Within PBEsol, Hf₆FeAs₂ (P-62m) is found to have a formation energy of -0.68 eV/atom.
Within HSE06, IrPTe (Pca21) is found to have a formation energy of -0.70 eV/atom.
Within PBEsol, YCuSi (P6₃/mmc) is found to have a formation energy of -0.73 eV/atom.
As₂PS₆ (P-31m) was studied in r2SCAN+D3(BJ), where its formation energy equals -0.09 eV/atom.
SrO (P4₂/mnm) was studied in r2SCAN+D4, where its formation energy equals -2.85 eV/atom. Experiment gives SrO (NaCl type, Fm-3m) a formation enthalpy of -592 kJ/mol (298 K).
La₃Cu₄In₄ (I-43m) was studied in TM (remark: doubtful: it includes the strain energy of another functional's geometry), where its formation energy equals -0.32 eV/atom.
Within LDA, ordered Hf₀.₅Ti₀.₅O₂ (I4₁md) is found to have a formation energy of -3.68 eV/atom. As measured, HfTiO4 (orthorhombic alpha-PbO2 type, disordered, Pbcn) has a formation enthalpy of -2034 kJ/mol (powder, 298 K, oxide-melt solution calorimetry with tabulated oxide enthalpies).
Within r2SCAN, ordered NaSe₀.₅S₀.₅ (P6₃mc) is found to have a formation energy of -1.00 eV/atom.
Within r2SCAN+D4, Sb2SSeTe (Cm) (remark: doubtful: it includes the strain energy of another functional's geometry) is found to have a formation energy of -0.21 eV/atom.
Within PBEsol, Au₄Ag₂LiCd₂ (Cm) is found to have a formation energy of -0.22 eV/atom.
Within vdW-DF2, BaIrO3 (C2/c) (remark: doubtful: it includes the strain energy of another functional's geometry) is found to have a formation energy of -1.91 eV/atom.
Within MACE-MPA-0 (machine-learned potential), Fe₃Pt₄Ni₂ (C2/m) is found to have a formation energy of -0.19 eV/atom.
cubic Y₂O₃ (Ia-3) was studied in MACE-MPA-0 (machine-learned potential), where its formation energy equals -3.71 eV/atom. When it is measured, the formation enthalpy is -1906 kJ/mol, or -3.9501 eV/atom (C-type (bcc), 298.15 K).
Ag₄Cd₂SnPbTe₈ (Amm2) was studied in PBEsol, where its formation energy equals -0.13 eV/atom.
CaZrSi₂O₇ (C2) was studied in PBEsol, where its formation energy equals -3.12 eV/atom.
Within r2SCAN, PtHg₄Cu₃ (Pmmm) is found to have a formation energy of 0.14 eV/atom.